RuCaSrBaO6 in F-43m, No. 216 | r2SCAN+rVV10 (remark: not the ground state) | average volume per atom 14.0 Å^3/atom
Co2Ir3Mo in P-6m2, No. 187 | r²SCAN | E_form -0.08 eV per atom
ordered MnIn0.2Al0.8 in P4/mmm, No. 123 | MACE-MPA-0 (machine-learned potential) | bulk elastic modulus 124 GPa
IrRb4S4 in C2/m, No. 12 | HISS (remark: not the ground state; without LO-TO splitting) | maximum zone-center phonon frequency (no LO-TO splitting) 400 1/cm
Al6NiTi in C2/m, No. 12, C2/m order with 50% unlike pairs | r²SCAN | electronic DOS in a window of about ±0.4 eV centered on the Fermi energy 0.396 states/eV per atom
Al2V3C2N3 in R3m, No. 160, -3% biaxial strain in the (10-10) plane, other dimensions held | GGA-PBEsol | electronic DOS in a window of about ±0.2 eV centered on the Fermi energy 0.349 states/eV per atom | strain energy 38.40 meV atom⁻¹ | average in-plane normal stress (+ tensile, − compressive) -25.43 GPa
Pt5Gd2Si2 in P4/mmm, No. 123 | GGA-PBEsol | total magnetic moment per atom 1.57 μB/atom
HfGa2BaO6 in P4/mmm, No. 123 | mBJ | me* 0.73 m0
SnPb3Te4 in C2/m, No. 12, -1% biaxial strain in the (001) plane | r²SCAN | average volume per atom 33.8 Å^3/atom
NiCoCr6 in P-6m2, No. 187 | MEAM (force field) | polycrystalline shear modulus in the Voigt-Reuss-Hill approximation 38.09 GPa | aggregate Young's modulus Y (VRH) 107.0 GPa | C11 253.8 GPa | C12 173.0 GPa | C13 141.0 GPa | C33 278.1 GPa
Ni2AgSn in Ama2 | SevenNet-l3i5 (machine-learned potential) | polycrystalline shear modulus in the Voigt-Reuss-Hill approximation 29.63 GPa | aggregate Young's modulus Y (VRH) 82.19 GPa | isotropic Poisson ratio (VRH) 0.387 | longitudinal wave velocity of the polycrystalline aggregate 4.115 km s⁻¹ | isotropic aggregate VS 1.767 km s⁻¹ | Debye temperature ΘD from the average sound velocity 240.8 K
molybdenum triselenide (MoSe3) in P6322, No. 182 | PET-OMAD-S (machine-learned potential) | average volume per atom 21.7 Å^3/atom
Ni3In in Pm-3m, no spin | DFT-LDA (remark: doubtful: it includes the strain energy of another functional's geometry) | energy with respect to the ferromagnetically initialized state -0.40 meV per Ni atom
ST12 germanium | GGA-PBEsol | C33 86.28 GPa | C44 48.77 GPa | isotropic Poisson ratio (VRH) 0.189 | Vickers hardness predicted by an empirical model 7.134 GPa | longitudinal wave velocity of the polycrystalline aggregate 4.577 km s⁻¹ | isotropic aggregate VS 2.834 km s⁻¹; vs lab value: Ge (Fd-3m): Poisson's ratio = 0.28, Knoop hardness = 7.65 GPa, transverse speed of sound = 3.1 km/s (293 K); Ge (cubic, Fd-3m): longitudinal speed of sound = 5.295 km/s (0 K)
CdIn2CaCl6 in R3, No. 146 | r²SCAN | E_form -1.58 eV per atom
CaCsSbCl6 in P312, No. 149, +1% biaxial strain in the (0001) plane | DFT-LDA (remark: doubtful: it relaxed to a cell whose proportions differ from the given one's by over 8%) | calculated energy band gap 3.06 eV
ZrSn2S4Se2 in Cm, +1.6% uniaxial strain along [010] | r2SCAN+D3(BJ) | average volume per atom 24.5 Å^3/atom
CoRu3Sc2 in R-3m, No. 166, -1% uniaxial strain along [0001] | GGA-PBEsol | total magnetic moment per atom 0.09 μB/atom
RuIr2Si2 in P-3m1 | HSE | electronic DOS in a window of about ±0.2 eV centered on the Fermi energy 0.331 states/eV per atom | polycrystalline shear modulus in the Voigt-Reuss-Hill approximation 115.5 GPa | aggregate Young's modulus Y (VRH) 302.5 GPa | C11 434.4 GPa | C12 192.8 GPa | C13 207.0 GPa
PtRu9 in P-6m2, No. 187 | LAK | electronic DOS in a window of about ±0.2 eV centered on the Fermi energy 0.826 states/eV per atom
Al2Co5Ti3 in P4/mmm, No. 123, +1.2% biaxial strain in the (001) plane | LDA+SOC | electronic DOS in a window of about ±0.2 eV centered on the Fermi energy 0.994 states/eV per atom | maximum spin magnetic moment on a single atom 0.003 Bohr magnetons
Cu2ZnGeSTe3 in Cm | MACE-MPA-0 (machine-learned potential) (remark: without LO-TO splitting) | maximum zone-center phonon frequency (no LO-TO splitting) 274 1/cm
V2SnBaO8 in P-3m1, No. 164 | r²SCAN | E_form -2.62 eV per atom
U2TlSe6 in Immm, +2.4% biaxial strain in the (001) plane | HSE | electronic DOS in a window of about ±0.2 eV centered on the Fermi energy 0.088 states/eV per atom | spin polarization P close to the Fermi level 6.26 % | maximum spin magnetic moment on a single atom 1.927 Bohr magnetons